crystal	symmetry	case	theory	remark	result	lab value
rubidium manganese bromide(10-10) slab	P63/mmc	thickness t = 6.6 Å	PBE	-	electron affinity χ 3.37 eV	-
Rb2Pd3Te4	Fddd	-	PBE	-	volume per atom 33.3 Å³/atom	-
ordered PbS0.5Se0.5	R-3m	neutral selenium vacancy, 28-atom supercell	optB86b-vdW	-	calculated max. energy gap near EF 0.410 eV; calculated highest occupied to lowest unoccupied eigenvalue gap 0.410 eV	undoped PbS0.5Se0.5 (alloy, Fm-3m): band gap = 0.33 eV (300 K)
MnP-type NiSi	Pnma	Sb substituting for Si, 1 in 16	PBEsol	-	DOS within ~0.4 eV of EF 0.291 states/eV per atom	-
hexagonal close-packed rhenium(11-20) slab	-	thickness t = 5.5 Å	PBEsol	doubtful: it includes the strain energy of another functional's geometry	γ_surf 3.91 J/m2	-
Mo3B2	P4/mbm	-	PBE	-	a 6.020 Å; unit cell dimension c 3.158 Å	a = 6, c = 3.15 Å (U3Si2 type)
Ge2BiSbTe5	Cm	-	PBEsol	-	a 13.46 Å; unit-cell parameter b 6.052 Å; unit cell dimension c 9.488 Å; calculated density 6.709 g/cm³; ⟨dNN⟩ 2.855 Å; conventional-cell β 134.5 degrees	-
CdZnTe2	P3m1	-	PBE	-	a 4.496 Å; unit cell dimension c 7.435 Å; calculated density 5.524 g/cm³; ⟨dNN⟩ 2.722 Å; separation of the closest pair of atoms 2.676 Å	-
Al	Fm-3m	(001) surface, 10.0 Å film	PBEsol	-	WF 4.34 eV	work function = 4.41 eV (fcc, (001) face)
alpha-cristobalite SiO2	P41212	B substituting for Si, 25% B	PBEsol	-	a 4.867 Å; unit cell dimension c 6.618 Å; average distance from the dopant site to its 4 nearest neighbors 1.457 Å; lattice volume change on a per-atom basis -12.51 %	-
ordered VCl1.5Br1.5	-	atomically thin sheet	HSE06	doubtful: the cells may differ in a second way, such as a distortion that only some of them made, so their differences needn't come from the stated change	calculated max. energy gap near EF 1.556 eV; calculated highest occupied to lowest unoccupied eigenvalue gap 1.542 eV	-
ordered BeSe0.75S0.25	P-43m	-	PBE+D3	doubtful: it includes the strain energy of another functional's geometry	mixing energy relative to BeSe and BeS in the F-43m structure -36.18 meV/atom	-
MnFePdNi(110) slab	P4mm	thickness t = 5.7 Å	PBEsol	-	DOS within ~0.2 eV of EF 0.811 states/eV per atom; electron spin polarization in an energy window around EF -50.92 %; highest spin moment of any atom 3.847 μ_B	-
Zr3V	Fm-3m	-	MACE-MPA-0 (machine-learned potential)	doubtful: the cell and its end members may not have kept one structure	enthalpy of mixing ΔH_mix with respect to pure Im-3m vanadium and Im-3m zirconium 102.2 meV/atom	-
Li2TaNbO6	R-3	-	PBE	-	volume per atom 10.8 Å³/atom	-
PdPtSbBi	P3m1	(11-20) surface, 4.2 Å film	BLYP	-	calculated bandgap 0.00 eV	-
Li2CdZnP2(11-20) slab	R3m	thickness t = 8.4 Å	PBE0@PBE	-	valence band maximum below the vacuum level 5.01 eV	-
1T-SnSSe	-	-	r2SCAN+D3(BJ)	-	calculated direct gap Eg,dir 1.633 eV	-
MoO3-II	P21/m	sheet, 1 layer	HSE06@PBE	-	calculated bandgap 3.24 eV	bulk MoO3 (Pnma): band gap = 2.9 eV (crystalline)
Al2NP	R-3m	neutral interstitial oxygen atom, 28-atom supercell	TPSS	-	DOS within ~0.4 eV of EF 0.126 states/eV per atom	-
YAlN2	P3m1	(11-20) surface, 3.4 Å film	PBEsol	-	⟨dNN⟩ 1.913 Å; film thickness measured between the outermost atomic centers 2.070 Å; separation of the closest pair of atoms 1.790 Å	-
Ni3Te2(010) slab	P21/m	thickness t = 7.6 Å	PBE	-	⟨dNN⟩ 2.453 Å; film thickness measured between the outermost atomic centers 6.217 Å; separation of the closest pair of atoms 2.408 Å	-
Ta2C	Pbcn	(001) surface, 8.1 Å film	WC	doubtful: it includes the strain energy of another functional's geometry	γ_surf 4.07 J/m2	-
ordered Sn0.25Si0.25Ge0.5	P3m1	indium incorporated on the tin sublattice, 25% In-doped	PBEsol	-	DOS within ~0.4 eV of EF 0.148 states/eV per atom	-
molybdenum phosphide(11-20) slab	P-6m2	thickness t = 8.0 Å	optB88-vdW	doubtful: it includes the strain energy of another functional's geometry	γ_surf 2.61 J/m2	-
Ag2In(11-20) slab	R-3m	thickness t = 4.7 Å	PBE	-	DOS within ~0.2 eV of EF 0.522 states/eV per atom	-
α-potassium borohydride(110) slab	F-43m	thickness t = 7.1 Å	PBE	-	γ_surf 0.21 J/m2	-
rock-salt InN	Fm-3m	-	PBEsol	-	DOS within ~0.2 eV of EF 0.021 states/eV per atom	-
ZrSnS4	P2/m	atomically thin sheet, layer count 1	HSE03	-	calculated bandgap 0.91 eV	-
NiAs-type scandium monotelluride(10-10) slab	P63/mmc	thickness t = 7.0 Å	MACE-MPA-0 (machine-learned potential)	-	γ_surf 0.55 J/m2	-
TaWSSe3	P3m1	neutral Ta vacancy, 24-atom cell	LDA	-	DOS within ~0.4 eV of EF 0.233 states/eV per atom	-
Nb3CN2	P-6m2	(11-20) surface, 4.5 Å film	PBE	-	⟨dNN⟩ 2.105 Å; film thickness measured between the outermost atomic centers 2.815 Å; separation of the closest pair of atoms 2.055 Å	-